DFT results

When trigonal RbCdSbCl6 in P312 is calculated with PBEsol, the Hill shear modulus is 5.04 GPa, the modulus of elasticity (Hill average) is 13.53 GPa, the single-crystal elastic constant C11 is 28.43 GPa, the single-crystal elastic constant C12 is 17.54 GPa, the single-crystal elastic constant C13 is 10.66 GPa and the single-crystal elastic constant C33 is 12.69 GPa.
We ran MACE-MPA-0 (machine-learned potential) on monoclinic CaSn3GeO9 in C2 and found that its Hill shear modulus is 24.80 GPa, its modulus of elasticity (Hill average) is 68.03 GPa, its ω_max(Γ) of the simulation cell is 730.2 cm-1, its formation energy referenced to the C2 phases of CaGe4O9 and CaSn4O9 is 55.23 meV per atom, its Poisson's ratio (Hill) is 0.372 and its longitudinal wave velocity of the polycrystalline aggregate is 4.967 km s⁻¹.
Experimentally, SrCuSb (P63/mmc) has a shear modulus of 35 GPa (polycrystal, 99% dense, 295 K, sing-around ultrasonics), a Young's modulus of 85 GPa (polycrystal, 99% dense, 295 K, sing-around ultrasonics), a longitudinal speed of sound of 4.24 km/s (at room temperature, by ultrasonic pulses, on a polycrystal), a transverse speed of sound of 2.5 km/s (polycrystal, 295 K, ultrasonic pulse) and a Debye temperature of 279 K (polycrystal, from elastic constants, from room-temperature ultrasonic sound velocities). When hexagonal SrCuSb in P6_3/mmc is calculated with r2SCAN, the Hill shear modulus is 37.63 GPa, the modulus of elasticity (Hill average) is 91.45 GPa, the Poisson's ratio (Hill) is 0.215, the longitudinal wave velocity of the polycrystalline aggregate is 4.232 km s⁻¹, the aggregate shear-wave velocity VS is 2.550 km s⁻¹ and the Debye temperature from elastic wave velocities is 283.0 K.
Experiment gives MnTe (F-43m) a Young's modulus of 34 GPa (film, nanoindentation on the), a C11 of 50 GPa (film, Brillouin light scattering), a C12 of 31 GPa (film, Brillouin light scattering) and a C44 of 14.7 GPa (film, Brillouin light scattering). When MnTe in F-43m is calculated with MACE-MPA-0 (machine-learned potential), the Hill shear modulus is 11.73 GPa, the modulus of elasticity (Hill average) is 31.86 GPa, the single-crystal elastic constant C11 is 47.02 GPa, the single-crystal elastic constant C12 is 32.64 GPa, the single-crystal elastic constant C44 is 16.28 GPa and the Poisson's ratio (Hill) is 0.358.
We ran PET-OMat-S (machine-learned potential) on monoclinic Rb2CdSbH in P2_1/m and found that its Hill shear modulus is 7.11 GPa, its modulus of elasticity (Hill average) is 17.85 GPa, its Poisson's ratio (Hill) is 0.255, its longitudinal wave velocity of the polycrystalline aggregate is 2.414 km s⁻¹, its aggregate shear-wave velocity VS is 1.384 km s⁻¹ and its Debye temperature from elastic wave velocities is 138.2 K.
We ran SevenNet-0 (machine-learned potential) on trigonal CaAg2S2 in P-3m1 and found that its Hill shear modulus is 18.94 GPa, its modulus of elasticity (Hill average) is 51.16 GPa, its single-crystal elastic constant C11 is 80.29 GPa, its single-crystal elastic constant C12 is 46.85 GPa, its single-crystal elastic constant C13 is 44.28 GPa and its single-crystal elastic constant C33 is 82.47 GPa.
When trigonal Ru3Rh2Co7 in P3m1 is calculated with r2SCAN (remark: doubtful), the Hill shear modulus is 118.0 GPa, the modulus of elasticity (Hill average) is 304.9 GPa, the single-crystal elastic constant C11 is 421.0 GPa, the single-crystal elastic constant C12 is 174.3 GPa, the single-crystal elastic constant C13 is 144.1 GPa and the single-crystal elastic constant C33 is 429.9 GPa.
In experiments on GeTe (R3m), the shear modulus is 23.4 GPa (ultrasonic pulse-echo time of flight) and the Young's modulus is 50.9 GPa (resonant ultrasound spectroscopy at room temperature). In experiments on GeTe (rhombohedral, R3m), the Poisson's ratio is 0.25 (ceramic, 300 K, derived from ultrasonic sound velocities). When rock salt GeTe is calculated with LDA, the Hill shear modulus is 51.44 GPa, the modulus of elasticity (Hill average) is 119.7 GPa, the single-crystal elastic constant C11 is 188.3 GPa, the single-crystal elastic constant C12 is -5.20 GPa, the single-crystal elastic constant C44 is 32.75 GPa and the Poisson's ratio (Hill) is 0.164.
When Cs2AsP2 in C2/m is calculated with PET-OMat-S (machine-learned potential), the Hill shear modulus is 6.94 GPa, the modulus of elasticity (Hill average) is 17.36 GPa, the ω_max(Γ) of the simulation cell is 450.9 cm-1, the Poisson's ratio (Hill) is 0.251, the longitudinal wave velocity of the polycrystalline aggregate is 2.479 km s⁻¹ and the aggregate shear-wave velocity VS is 1.429 km s⁻¹.
When trigonal SrCuO6I in P312 is calculated with SevenNet-l3i5 (machine-learned potential), the Hill shear modulus is 36.06 GPa, the modulus of elasticity (Hill average) is 94.31 GPa, the single-crystal elastic constant C11 is 165.0 GPa, the single-crystal elastic constant C12 is 83.42 GPa, the single-crystal elastic constant C13 is 44.78 GPa and the single-crystal elastic constant C33 is 99.98 GPa.
We ran PET-OMat-S (machine-learned potential) on tetragonal Mg2CdZn2Se5 in I-4m2 and found that its Hill shear modulus is 19.14 GPa, its modulus of elasticity (Hill average) is 50.69 GPa, its single-crystal elastic constant C11 is 79.50 GPa, its single-crystal elastic constant C12 is 24.04 GPa, its single-crystal elastic constant C13 is 40.06 GPa and its single-crystal elastic constant C33 is 65.69 GPa.
When Bi3AsSe2 in C2/c is calculated with PET-OMat-S (machine-learned potential) (remark: doubtful: it relaxed to a cell whose proportions differ from the given one's by over 8%), the Hill shear modulus is 16.14 GPa, the modulus of elasticity (Hill average) is 43.50 GPa, the Poisson's ratio (Hill) is 0.348, the longitudinal wave velocity of the polycrystalline aggregate is 2.858 km s⁻¹, the aggregate shear-wave velocity VS is 1.381 km s⁻¹ and the Debye temperature from elastic wave velocities is 152.0 K.
We ran SevenNet-0 (machine-learned potential) on orthorhombic Sr2CdPAs in Cmc2_1 and found that its Hill shear modulus is 17.46 GPa, its modulus of elasticity (Hill average) is 45.70 GPa, its ω_max(Γ) of the simulation cell is 219.4 cm-1, its Poisson's ratio (Hill) is 0.309, its longitudinal wave velocity of the polycrystalline aggregate is 3.731 km s⁻¹ and its aggregate shear-wave velocity VS is 1.962 km s⁻¹.
When tetragonal CsRbCa2Bi2 in P4mm is calculated with PET-OMat-S (machine-learned potential), the Hill shear modulus is 7.86 GPa, the modulus of elasticity (Hill average) is 20.09 GPa, the single-crystal elastic constant C11 is 30.82 GPa, the single-crystal elastic constant C12 is 5.44 GPa, the single-crystal elastic constant C13 is 10.20 GPa and the single-crystal elastic constant C33 is 22.64 GPa.
We ran MACE-MPA-0 (machine-learned potential) on tetragonal LaRhNiSi2 in I-4m2 and found that its Hill shear modulus is 52.89 GPa, its modulus of elasticity (Hill average) is 136.6 GPa, its single-crystal elastic constant C11 is 174.6 GPa, its single-crystal elastic constant C12 is 64.76 GPa, its single-crystal elastic constant C13 is 87.27 GPa and its single-crystal elastic constant C33 is 153.2 GPa.
We ran SevenNet-0 (machine-learned potential) on monoclinic Fe5Pt5Pd2 in C2/m and found that its Hill shear modulus is 44.37 GPa, its modulus of elasticity (Hill average) is 121.0 GPa, its Poisson's ratio (Hill) is 0.364, its longitudinal wave velocity of the polycrystalline aggregate is 3.765 km s⁻¹, its aggregate shear-wave velocity VS is 1.741 km s⁻¹ and its Debye temperature from elastic wave velocities is 243.0 K.